Within rSCAN, Ca₂ScNbO₆ in #123 is found to have a volume of 13.0 Å³/atom.
Ba₃SnS₅ in #140 was studied in GGA-PBEsol, where its volume equals 27.9 Å³/atom.
Ga6PAs5 in P3m1 was studied in LDA, where its volume equals 21.6 Å³/atom.
MnPtGe in #194 (alternating spin-up and spin-down (0001) planes) was studied in GGA-PBE, where its volume equals 15.4 Å³/atom.
Within GGA-PBE, CuFeCoAu in Pmm2 (+1.6% biaxial strain in the (001) plane) is found to have a volume of 13.5 Å³/atom.
Within PET-OMAD-S (machine-learned potential), MgCdTe₂ in #160 is found to have a volume of 33.8 Å³/atom.
In₂SbAs in #115 was studied in GGA-PBEsol, where its volume equals 31.3 Å³/atom.
Sc₄IrCuAl₂ in #166 ((0001) biaxial strain, ε = +1%) was studied in SevenNet-0 (machine-learned potential), where its volume equals 18.6 Å³/atom.
TiSi₂O₆ in #21 was studied in r²SCAN, where its volume equals 15.6 Å³/atom.
Within MEAM (force field), manganese metal (Mn) in #139 (external pressure of 6 GPa) is found to have a volume of 12.0 Å³/atom. Experiment gives Mn (I-43m) at ambient pressure a volume of 12.20 Å³/atom (diffraction).
Within rigid-ion Morse (force field), Ba3ZrTi2O9 in Pmm2 (at 8 GPa) (remark: doubtful) is found to have a volume of 13.0 Å³/atom.
Within GGA-PBE, InGaN₂ in #115 is found to have a volume of 14.0 Å³/atom.
Within LDA, vanadium dioxide(R) (remark: doubtful) is found to have a volume of 9.4 Å³/atom. When VO2 (P42/mnm) is measured, the volume is 9.77 Å³/atom (diffraction).
Ge₆SSe₂Te₃ in #5 ((001) biaxial strain, ε = +0.5%) was studied in MACE-MPA-0 (machine-learned potential), where its volume equals 25.7 Å³/atom.
Within PET-OMat-S (machine-learned potential), MgBi₂TiO₆ in #146 ((0001) biaxial strain, ε = -0.8%) is found to have a volume of 12.8 Å³/atom.
Within EAM (force field), TiAl₅ in #164 is found to have a volume of 17.2 Å³/atom.